At the LDA level, W₂Cu₃Zn (P4/mmm, no. 123) shows a cell volume per atom of 13 Å^3/atom.
According to PBEsol, Co₂In₃ (P3̄m1, no. 164) has a single-crystal elastic constant C13 of 65.06 GPa, a single-crystal elastic constant C33 of 229.9 GPa, a single-crystal elastic constant C44 of 56.40 GPa, a maximum spin magnetic moment on a single atom of 0.352 μ_B, a Poisson's ratio (Voigt–Reuss–Hill average) of 0.294 and a longitudinal acoustic velocity (polycrystalline average) of 4.587 km s⁻¹.
According to AM05, Ti₃Mo₃Ge₂Si (P6̄2m, no. 189) has a formation energy of -0.6 eV per atom.
At the r²SCAN level, Cs2BaMgI2Br4 (I4/mmm) shows a mass density of 3.928 g/cm3, an average nearest-neighbor distance of 3.050 Å, a cell length a of 8.177 Å, a c-axis length of 12.66 Å and an avg. NN distance at the Ba site (6 neighbors) of 3.208 Å.
At the HISS level, Cu2ZnGeTe4 (I-42m) (+1.5% uniaxial strain along [100]) shows a computed band-gap energy of 0.8 eV.
According to vdW-DF3-opt1, SnSe₂ (R3̄m, no. 166) (at 3 GPa) has a cell volume per atom of 24 Å^3/atom. In experiments on SnSe2 (P-3m1) at ambient pressure, the volume is 25.64 Å³/atom (diffraction).
At the HSE06 level, Co₂RuSi₂ (I4/mmm, no. 139) (+1% biaxial strain in the (001) plane) shows a softest optical mode frequency at q = 0 (negative if unstable) of -64.48 cm⁻¹.
At the PET-OMAD-S (machine-learned potential) level, PbBiVO₅ (P1̄, no. 2) shows a cell volume per atom of 16 Å^3/atom.
According to HSE06+D3(BJ), ZnAsI (Cmcm, no. 63) has a softest optical mode frequency at q = 0 (negative if unstable) of 27.12 cm⁻¹.
According to HSE06, Ga3B4P7 (I-4m2) has a cell volume per atom of 15 Å^3/atom.
At the HSE06 level, B₄AsP₃ (P6₃mc, no. 186) shows a computed band-gap energy of 1.6 eV.
At the LDA level, Ba₆S₅Te (C2/m, no. 12) (remark: doubtful: it includes the strain energy of another functional's geometry) shows a formation energy of -2.1 eV per atom.
At the LDA level, Cd₂Sn₂AsSb₃ (C2, no. 5) (+3% uniaxial strain along [100]) shows a computed band-gap energy of 0.0 eV.
At the PBEsol level, MgZnAl₄O₈ (R3m, no. 160) shows a cell volume per atom of 9 Å^3/atom.
According to SevenNet-0 (machine-learned potential), ordered CoSn₁.₅Ge₀.₅ (Pn3̄m, no. 224) has a transverse wave speed cT in a polycrystalline solid of 1.572 km s⁻¹ and a Debye temperature from elastic wave velocities of 198.7 K.
According to r²SCAN, Zn₂Al₃GaO₈ (R3̄m, no. 166) has a mass density of 5.037 g/cm3, an average nearest-neighbor distance of 1.925 Å, a cell length a of 5.736 Å, a c-axis length of 14.21 Å, a mean interatomic distance between gallium and its 6 nearest neighbouring atoms of 1.976 Å and a mean interatomic distance between aluminum and its 6 nearest neighbouring atoms of 1.917 Å.
According to PET-OMat-S (machine-learned potential), Au₂Ga (P6₃/mmc, no. 194) has a bulk modulus of 81 GPa.
At the r²SCANh level, ordered InAs₀.₈Sb₀.₂ (R3m, no. 160) shows a computed band-gap energy of 0.0 eV.
At the r²SCAN level, Lu2NS (R3m) shows an electronic density of states near the Fermi level (within about 0.2 eV) of 0.388 states/eV per atom, an average vF of 4.261 10⁵ m/s, a direction-averaged Drude plasma frequency of 3.564 eV, an in-plane Drude plasma frequency of 4.126 eV, a Drude plasma frequency for light polarized along c of 2.018 eV and an orientation-averaged ρλ product of 18.00 10⁻¹⁶ Ω m².
According to r²SCAN, HfPtSi (Imm2) has a cell volume per atom of 16 Å^3/atom. Experiment gives HfPtSi (Pnma) a volume of 15.91 Å³/atom (diffraction).
At the PBEsol level, Sc₂InGaN₄ (R3m, no. 160) (+1.6% uniaxial strain along [0001]) shows a cell volume per atom of 11 Å^3/atom.
At the optB86b-vdW level, IrCuAl₄ (R3̄m, no. 166) shows a cell volume per atom of 17 Å^3/atom.
At the r²SCAN0 level, Ag₃NbSe₄ (P4̄3m, no. 215) shows a computed Eg (direct) of 3.469 eV.
At the r²SCAN level, Ti₂AuB₂ (Cmmm, no. 65) shows a mass density of 8.882 g/cm3, an average nearest-neighbor distance of 2.118 Å, a cell length a of 3.054 Å, a lattice constant b of 11.38 Å, a c-axis length of 3.383 Å and an avg. NN distance at the Au site (2 neighbors) of 2.402 Å.